Calculated properties

Task: estimate the DFT (PBEsol) result for CsCl-type CsBr (space group Pm-3m) (-2.4% biaxial strain in the (110) plane, other dimensions held) (remark: doubtful).
Answer: directionally averaged hole effective mass (harmonic mean) 0.953 mₑ

Q: What does hybrid DFT (HSE06) give for CaTiN2O8 (space group #12)?
A: The ΔH_f is -1.2 eV per atom.

Q: What does DFT (r2SCAN) give for CaPt2As (space group #122) (on the lattice of BaPt2As)?
A: The average DOS within approximately ±0.2 eV of the Fermi level is 0.344 states/eV per atom.

Q: What does DFT (r2SCAN) give for Ta2GaSi (space group P63/mmc)?
A: The ΔH_f is -0.1 eV per atom.

Task: estimate the DFT-LDA result for BaPbGa4O8 (space group #6) (remark: doubtful: it includes the strain energy of another functional's geometry).
Answer: ΔH_f -2.2 eV per atom

Task: estimate the DFT-LDA result for 3R graphite (C) (+1.2% uniaxial strain along [1-100]).
Answer: energy relative to the unstrained structure 3.968 meV atom⁻¹ and uniaxial stress (+ tensile, − compressive) 12.37 GPa

Task: estimate the DFT (PBEsol) result for Pb5CdSn2S8 (space group Cm).
Answer: mean atomic volume 24 Å³/atom

Q: What does r2SCAN+rVV10 give for MoSn2S2Se4 (space group #156) (at 3 GPa)?
A: The lattice parameter a is 3.600 angstrom, the lattice parameter c is 17.39 angstrom, the density ρ is 6.069 g cm⁻³ and the mean nearest-neighbor separation is 2.582 angstrom.

Task: estimate the DFT (r2SCAN) result for In4GaN5 (space group #82) (+1.2% biaxial strain in the (001) plane) (remark: doubtful: the gap is so narrow that the bands may be crossed or inverted).
Answer: calculated direct gap E_g,dir 0.096 eV
When Ga0.2In0.8N (alloy, P63mc) is measured, the band gap is 0.98 eV (film, 10 K, photoluminescence).

Task: estimate the optB88-vdW result for TlI-type SnS (-1% biaxial strain in the (010) plane).
Answer: energy relative to the unstrained structure 1.906 meV atom⁻¹ and ⟨σ_∥⟩ (tension positive) -1.212 GPa

Q: What does r2SCAN+D3(BJ) give for Xe (space group #229)?
A: The CBM effective mass is 0.41 mₑ.

Task: estimate the DFT (PBEsol) result for CoNiO3 (space group R-3).
Answer: average DOS within approximately ±0.2 eV of the Fermi level 0.450 states/eV per atom, degree of spin polarisation around E_F 75.53 % and largest local magnetic moment (spin contribution) 0.746 μ_B

Q: What does DFT (r2SCAN) give for Zr2PtNiSi4 (space group #36) (+2.25% biaxial strain in the (001) plane)?
A: The lattice parameter a is 6.187 angstrom, the lattice parameter b is 14.09 angstrom, the lattice parameter c is 5.939 angstrom, the density ρ is 7.040 g cm⁻³, the mean nearest-neighbor separation is 2.491 angstrom and the shortest bond length from Si to its first coordination sphere is 2.375 angstrom.

Task: estimate the DFT (PBEsol) result for Y2Ni2O7 (space group #227).
Answer: mean atomic volume 11 Å³/atom

Task: estimate the PBEsol+DMFT result for cubic quadruple perovskite LaMn7O12 (at 8 GPa).
Answer: calculated band gap 0.0 eV

Q: What does DFT (r2SCAN) give for Ca2CrP3 (space group #2) (-3% biaxial strain in the (001) plane)?
A: The mean atomic volume is 20 Å³/atom.

Q: What does DFT (PBEsol) give for ScGaAlN3 (space group #156) (+5.4% shear strain between [0001] and [11-20])?
A: The mean nearest-neighbor separation is 2.063 angstrom, the shortest bond length from Sc to its first coordination sphere is 2.150 angstrom and the distance from Sc to its farthest first-shell neighbor is 2.221 angstrom.

Q: What does r2SCAN+rVV10 give for Sc4PtPd2Zn (space group #166)?
A: The ΔH_f is -0.9 eV per atom.

Task: estimate the hybrid DFT (HSE06) result for Y2Ga4ScAlN8 (space group #38) (-3% uniaxial strain along [001], other dimensions held).
Answer: calculated band gap 2.8 eV

Q: What does SevenNet-l3i5 (machine-learned potential) give for ScPt6Bi (space group #123)?
A: The elastic constant C44 is 57.74 GPa, the VRH Poisson's ratio is 0.387, the longitudinal sound speed in the polycrystalline material is 3.749 km s⁻¹, the transverse sound velocity v_t of the polycrystalline aggregate is 1.610 km s⁻¹ and the θ_D^el is 209.9 K.

Task: estimate the DFT (r2SCAN) result for Y2WMoGe2C (space group #8) (-1.5% uniaxial strain along [001]).
Answer: lattice parameter a 11.00 angstrom, lattice parameter b 3.887 angstrom, lattice parameter c 7.054 angstrom, density ρ 8.106 g cm⁻³, mean nearest-neighbor separation 2.344 angstrom and shortest bond length from Ge to its first coordination sphere 2.578 angstrom

Task: estimate the DFT (PBEsol) result for a sheet of HfZrS2Te2 (+1.5% uniaxial strain in its plane, at right angles to a shortest lattice vector, other dimensions held).
Answer: WF 5.1 eV

Task: estimate the MACE-MPA-0 (machine-learned potential) result for HfTi2PdNi3As4 (space group #6) (remark: without LO-TO splitting).
Answer: highest optical phonon frequency at Γ 266 cm-1

Task: estimate the PBEsol+DMFT result for MnIrZn4 (space group #12) (+1% uniaxial strain along [100]).
Answer: calculated band gap 0.0 eV